Simulation summary

Crystal  Symmetry  Case  Method  Remark  Volume [Å³/atom]  experimental value
CoV11  Immm, #71  -  MEAM (force field)  -  13  -
Mn2B2Si  Cmmm, #65  -  PBEsol  -  8  -
SnV2  I4/mmm, #139  -  r2SCAN-L  -  16  -
A15 SnV3  -  -  r2SCAN  -  15  volume = 15.39 Å³/atom (diffraction)
C12H24N2S2  P-1, #2  at p = 3 GPa  HSE06+D3(BJ)  doubtful: the cell isn't fully relaxed  7  -
ordered Sc0.4In0.4Ga0.2N  R-3m, #166  -  r2SCAN+rVV10  -  11  -
VNb2TaN4  Pmm2, #25  -  PET-MAD-S 1.6 (machine-learned potential)  -  10  -
AlIrTiCa  P4/nmm, #129  ε_biax = -0.5% in the (110) plane  r2SCAN  -  17  -
epsilon-tantalum nitride  P-62m, #189  uniaxial [1-100] strain of +1%  MACE-MPA-0 (machine-learned potential)  -  11  unstrained TaN (P-62m): volume = 11.34 Å³/atom (diffraction)
B2 barium sulfide  -  at p = 6 GPa  MACE-MPA-0 (machine-learned potential)  -  26  BaS (Fm-3m) at ambient pressure: volume = 32.58 Å³/atom (diffraction)
AlCr8  I4/mmm, #139  uniaxial [001] strain of +0.5%  PBEsol  -  11  -
β-oxygen  -  -  r2SCAN+D3(BJ)  doubtful  16  -
Pd2CoTi2Si4  P-3m1, #164  -  LDA  -  15  -
Mo13Nb3  Amm2, #38  -  PBEsol  -  16  -
Bi2LuLa  P4/mmm, #123  -  PBEsol  -  32  -
ordered Sc3Mg0.5Zn0.5O  Fm-3m, #225  -  HSEsol  -  17  -
C12H16NiO2S8  P-1, #2  at p = 2 GPa  HSE06+D3(BJ)  -  11  C12H16NiO2S8 (P-1) at ambient pressure: volume = 12.35 Å³/atom (150 K, diffraction)
Sn4Si9C  Cm, #8  -  HSE06  -  22  -
AlZnPSe  R3m, #160  -  HSE06  -  22  -
Pd2V  Immm, #71  ε_biax = -1% in the (010) plane  HSE06  -  14  unstrained Pd2V (Immm): volume = 14.18 Å³/atom (diffraction)
Hf3GeC2  P63/mmc, #194  -  r2SCAN  -  15  -
PdV2Si2  P4/mbm, #127  ε_biax = -0.75% in the (001) plane  PBEsol  -  13  -
AgPd8  I4/mmm, #139  -  PBEsol  -  15  -
B5AlN4P2  R3, #146  ε_biax = -1% in the (0001) plane  rSCAN  -  9  -